First-principles data

r2SCANh gives β-zirconium molybdate a mean atomic volume of 13 Å³ per atom. As measured, it has a volume of 13.00 Å³/atom (diffraction).
r²SCAN gives CdHg4SSe4 (Imm2, no. 44) a mean atomic volume of 29 Å³ per atom.
r²SCAN gives C2K2Pd (P-3m1, no. 164) a mean atomic volume of 24 Å³ per atom.
HSE06+D3 predicts that Mg8In7SbSe16S4 (P3m1) has a mean atomic volume of 24 Å³ per atom.
r2SCAN+rVV10 gives Pb31Se32V (I4/mmm, no. 139) a mean atomic volume of 29 Å³ per atom.
r²SCAN predicts that Al2Pd5 (Ibam, no. 72) has a mean atomic volume of 15 Å³ per atom.
HSE predicts that minium (red lead) has a mean atomic volume of 19 Å³ per atom. As measured, it has a volume of 18.20 Å³/atom (293 K, diffraction).
r²SCAN predicts that samarium scandate (Ibca, no. 73) has a mean atomic volume of 14 Å³ per atom. In experiments on SmScO3 (Pnma), the volume is 12.70 Å³/atom (diffraction).
r²SCAN gives Ba16Cu15GaO24 (Cm, no. 8) a mean atomic volume of 21 Å³ per atom.
r²SCAN predicts that Ca2Zn17 (R-3m) has a mean atomic volume of 16 Å³ per atom.
r²SCAN predicts that Au4Ba3Ge4 (Immm, no. 71) has a mean atomic volume of 26 Å³ per atom.
r²SCAN gives Ba3O4Sn (Pmn21, no. 31) a mean atomic volume of 20 Å³ per atom.
r²SCAN gives CuGa3Sr4 (Pmm2, no. 25) a mean atomic volume of 30 Å³ per atom.
r²SCAN predicts that Be26Se27Zn (F-43m, no. 216) has a mean atomic volume of 17 Å³ per atom.
r²SCAN gives AlGa15Ir24La8 (Cmm2, no. 35) a mean atomic volume of 18 Å³ per atom.
r²SCAN gives DyIn3Mg2 (P4/mmm, no. 123) a mean atomic volume of 24 Å³ per atom.
r2SCAN+rVV10 gives Ba2Bi3In2 (C2/m, no. 12) a mean atomic volume of 37 Å³ per atom.
r²SCAN gives Fe7V6 (R-3m, no. 166) a mean atomic volume of 12 Å³ per atom.
r²SCAN gives CoFe2Si (P4/nmm, no. 129) a mean atomic volume of 11 Å³ per atom.
B3LYP gives In8O28Si7Sn (Cm, no. 8) a mean atomic volume of 13 Å³ per atom.
HSE06+D3 gives galena (lead sulfide) a mean atomic volume of 25 Å³ per atom. As measured, PbS (Fm-3m) has a volume of 26.06 Å³/atom (250 K, diffraction).
r²SCAN predicts that NiSi2Ti2 (C2/m, no. 12) has a mean atomic volume of 14 Å³ per atom.
r²SCAN gives CuGaSe3Zn (C222, no. 21) a mean atomic volume of 22 Å³ per atom.
r2SCAN+U gives Ni16O48Si15Ti (P1, no. 1) a mean atomic volume of 11 Å³ per atom.